{"compound": "Ga2Sc2La", "space_group": "#139", "method": "DFT-r2SCAN", "lattice constant a [Å]": 4.439, "lattice constant c [Å]": 12.29, "density [g/cm³]": 5.052, "mean distance to the nearest neighbour [Å]": 2.830, "shortest distance between two atoms [Å]": 2.520}
{"compound": "Sc3AsS2", "space_group": "#164", "system": "Si at the As position, 1 of 4 replaced", "method": "DFT-r2SCAN", "lattice constant a [Å]": 3.753, "lattice constant c [Å]": 9.178, "mean distance from the doped site to its 6 nearest neighbours [Å]": 2.641, "change in volume per atom [%]": 0.193}
{"compound": "Ni3CoSi8", "space_group": "#69", "system": "Sb at the Si position, 1 of 16 replaced", "method": "DFT-r2SCAN", "lattice constant a [Å]": 7.665, "lattice constant b [Å]": 7.660, "lattice constant c [Å]": 10.88, "mean distance from the doped site to its 4 nearest neighbours [Å]": 2.438, "change in volume per atom [%]": 4.458}
{"compound": "Ge", "system": "substitutional Ag, 1 of 32 replaced", "method": "DFT-r2SCAN", "lattice constant a [Å]": 5.690, "mean distance from the doped site to its 4 nearest neighbours [Å]": 2.494, "change in volume per atom [%]": 0.784}
{"compound": "delafossite CuInO2", "space_group": "R-3m", "expt.": "a = 3.292, c = 17.388 Å (delafossite)", "method": "DFT-PBEsol", "lattice constant a [Å]": 3.309, "lattice constant c [Å]": 17.26}
{"compound": "ScGe2BiSe5", "space_group": "P3m1", "system": "Li substituting for Ge (site 2 of 2), 1 in 8", "method": "r2SCAN+rVV10", "lattice constant a [Å]": 3.900, "lattice constant c [Å]": 17.13, "mean distance from the doped site to its 3 nearest neighbours [Å]": 2.480, "change in volume per atom [%]": -0.989}
{"compound": "Cd2HgSTe2", "space_group": "I-4m2", "method": "DFT-PBEsol", "lattice constant a [Å]": 4.455, "lattice constant c [Å]": 18.66}
{"compound": "PdRuTi4", "space_group": "#123", "method": "DFT-r2SCAN", "lattice constant a [Å]": 3.081, "lattice constant c [Å]": 9.817, "density [g/cm³]": 7.108, "mean distance to the nearest neighbour [Å]": 2.691, "shortest distance between two atoms [Å]": 2.656}
{"compound": "CuV2O6", "space_group": "P-1", "expt.": "a = 3.543 Å (diffraction, on the paper's own axes)", "method": "DFT-PBEsol", "lattice constant a [Å]": 3.589, "lattice constant b [Å]": 4.956, "lattice constant c [Å]": 6.727, "density [g/cm³]": 3.829, "mean distance to the nearest neighbour [Å]": 1.735, "mean distance from V to its 5 nearest neighbours [Å]": 1.816}
{"compound": "Chevrel-phase Mo3S4", "system": "In at the Mo position, 1 of 12 replaced", "method": "DFT-r2SCAN", "lattice constant a [Å]": 9.409, "lattice constant c [Å]": 10.93, "mean distance from the doped site to its 10 nearest neighbours [Å]": 2.876, "change in volume per atom [%]": 4.302}
{"compound": "Sr2Au3Al6", "space_group": "P31m", "method": "DFT-r2SCAN", "lattice constant a [Å]": 7.977, "lattice constant c [Å]": 4.260}
{"compound": "Au3Mg5", "space_group": "#140", "method": "DFT-r2SCAN", "lattice constant a [Å]": 10.60, "lattice constant c [Å]": 5.338, "density [g/cm³]": 7.894, "mean distance to the nearest neighbour [Å]": 2.762, "shortest distance between two atoms [Å]": 2.669}
{"compound": "ordered Sc0.4Ga0.4Al0.2N", "space_group": "#12", "system": "O at the N position (next to 4 Ga and 2 Sc), 1 of 15 replaced", "method": "DFT-r2SCAN", "lattice constant a [Å]": 10.11, "lattice constant b [Å]": 3.036, "lattice constant c [Å]": 7.472, "mean distance from the doped site to its 6 nearest neighbours [Å]": 2.224, "change in volume per atom [%]": -0.057}
{"compound": "NiCa2", "space_group": "#62", "method": "DFT-r2SCAN", "lattice constant a [Å]": 5.992, "lattice constant b [Å]": 3.989, "lattice constant c [Å]": 14.57, "density [g/cm³]": 2.649, "mean distance to the nearest neighbour [Å]": 2.708, "shortest distance between two atoms [Å]": 2.327}
{"compound": "alpha-MoO3", "space_group": "Pnma", "system": "Pd substituting for Mo, 25% Pd", "method": "r2SCAN+rVV10", "remark": "doubtful", "lattice constant a [Å]": 13.47, "change in volume per atom [%]": -1.484}
{"compound": "AgPt3Ca2Ge4", "space_group": "#115", "method": "DFT-r2SCAN", "lattice constant a [Å]": 4.338, "lattice constant c [Å]": 10.18}